* dichromium carbide (Cr₂C) [P-3m1, No. 164], (10-10) surface, thickness t = 9.7 Å: DFT (PBEsol) (remark: doubtful) mean distance to the nearest neighbour 1.915 Å, distance between the film's outermost nuclei 8.196 Å, shortest distance between two atoms 1.883 Å
* ZnCd3Se4 [I-42m], sheet, 2 layers: PBE+D3(BJ) ionization potential 5.88 eV
* Pt4Se5Te3 [P3m1], Bi substituting for Te (site 1 of 3), 1 in 9: optB88-vdW density of states within about 0.4 eV of the Fermi level 0.338 states/eV per atom
* cubic ruthenium ditelluride, (001) surface, thickness t = 6.5 Å: DFT (PBE) calculated smallest direct gap 0.348 eV
* tin germanide SnGe [P2₁/m, No. 11], neutral interstitial Sn (Snᵢ), 24-atom supercell: revPBE density of states within about 0.4 eV of the Fermi level 0.227 states/eV per atom
* barium aluminum arsenide Ba₂AlAs, (010)-oriented film, ~8 Å thick, indexed on the ordered crystal's axes, outermost Al replaced by Ga: DFT-LDA work function 2.02 eV
* hafnium(IV) oxide (HfO₂), (100)-oriented film, ca. 10 Å thick, outermost oxygen exchanged for selenium: DFT (PBE) calculated band gap 0.95 eV
* Ru-Ir compound RuIr₅ [C2/m, No. 12], (100) surface, thickness t = 6.6 Å: DFT-LDA surface energy 2.91 J/m²
* iron monoselenide (FeSe) [P4/nmm, No. 129], two-dimensional (2D) nanosheet, layer count 2: rev-vdW-DF2 (remark: doubtful) cleavage energy 0.39 J/m²
* Hf3Nb5C5N3 [Amm2]: DFT (PBEsol) (remark: doubtful: it includes the strain energy of another functional's geometry) energy of mixing from Hf3Nb5N8 and Hf3Nb5C8 in the Amm2 structure -34.66 meV/atom
* GeHfO₈Si₂ [Pmm2, No. 25], neutral O vacancy (VO) (site 4 of 8), 24-atom supercell, elemental reference states: MACE-MPA-0 (machine-learned potential) formation energy 4.63 eV
* CN₅Nb₃Ta₃ [P4mm, No. 99], Se-on-N substitution (SeN) (site 4 of 5), Se doping level: 20%: r2SCAN meta-GGA density of states within about 0.4 eV of the Fermi level 0.392 states/eV per atom
* As₂Ga₂In₄P₃Sb [Cm, No. 8]: MACE-MPA-0 (machine-learned potential) volume 26.9 Å³ per atom
* indium scandium zinc oxide InScZnO₄ [R3m, No. 160], Ge-on-In substitution (GeIn), substituted fraction x = 1/4: DFT (PBE) (remark: doubtful: it includes the strain energy of another functional's geometry) substitution energy 1.54 eV
* palladium nickel germanide PdNiGe [P4/nmm, No. 129], (100) surface, thickness t = 3.6 Å: DFT (PBE) (remark: doubtful) density of states within about 0.2 eV of the Fermi level 0.431 states/eV per atom
* gallium aluminum nitride GaAl₂N₃ [R3, No. 146]: HSE06@PBE calculated band gap 4.49 eV [expt.: GaAl2N3 (alloy, P63mc): band gap 4.87 eV (film, optical transmittance and reflectance)]